r²SCAN gives Tb₂HfN₂S₂ (Cmce) a formation energy of -2.13 eV per atom.

r2SCAN+rVV10 gives the (10-12) surface of RaPtCu (P63/mmc) a work function of 2.99 eV.

r²SCAN gives Gd₂Ni (P6₃/mmc) a density of 7.82 g/cm³, an energy above competing phases of 175 meV/atom, a cohesive energy of 4.27 eV/atom and a states at Fermi level of 0.87 per eV per atom.

r²SCAN gives Zr₃Co₂RuSb₃ (I4̄m2) a net magnetic moment of 0.00 μB per atom.

Our DFT code (r2SCAN) gives WSe2, doped with 10^20.6 cm⁻³ Ta, grown at 650 °C with anion share 0.6 (remark: in holes, at the solubility limit) a log10 of the doping limit per cm³ of 20.64.

RPBE predicts that the (001) surface of ZrTiAs (I4/mmm) has an adsorption energy of H by RPBE of -0.37 eV.

r²SCAN gives Co₂ZnGa (I4/mmm) a computed band gap of 0.00 eV.

r2SCAN+rVV10 predicts that CsCd (R3̄m) has a formation energy of -0.03 eV per atom.

VASP (PBEsol with hybrid band edges) gives SnSe grown at 370 °C (anion share 1) with Na at a doping level of 10^18.83 cm⁻³ a log10 of the holes per cm³ of 18.86, a log10 of the compensating charge per cm³ of 12.55, a log10 of the solubility per cm³ of 19.69 and a supersaturation of -0.230 eV.

VASP (PBEsol with hybrid band edges) gives AlSb, doped with 10^19.3 cm⁻³ Ge, grown at 900 °C with anion share 1 a log10 of the holes per cm³ of 18.47, a log10 of the solubility per cm³ of 20.16 and a supersaturation of -0.203 eV.

r2SCAN+rVV10 predicts that CaI₂ (R3̄m) has a net magnetic moment of 0.00 μB per atom.

r2SCAN+D4 gives rhombohedral SbI3 (R-3) a volume of 42.2 Å³ per atom. As measured, it has a volume of 42.20 Å³/atom (diffraction).

r2SCAN+D4 gives TiO2 (P4/nmm) a formation energy of -3.08 eV per atom. In experiments on TiO2 (phase not stated), the formation enthalpy is -944 kJ/mol (298 K).

VASP (PBEsol) gives GaAs doped to 10^15.15 cm⁻³ with zinc, grown at 875 °C in 10^−1 bar of hydrogen with the anion chemical potential a fraction 0.3 of the way from the anion-poor to the anion-rich limit, and subsequently annealed at 475 °C a log10 of the holes per cm³ of 16.62, a log10 of the compensating charge per cm³ of 12.73, a log10 of the solubility per cm³ of 20.52 and a supersaturation of -1.69 eV.

r²SCAN predicts that GeSi₄O(AsO₄)₆ (R3̄) has a computed band gap of 4.26 eV.

VASP (PBEsol with hybrid band edges) predicts that GaSb grown at 700 °C (anion share 1) with Be at a doping level of 10^16.5 cm⁻³ (remark: in holes, at the solubility limit) has a log10 of the doping limit per cm³ of 20.13.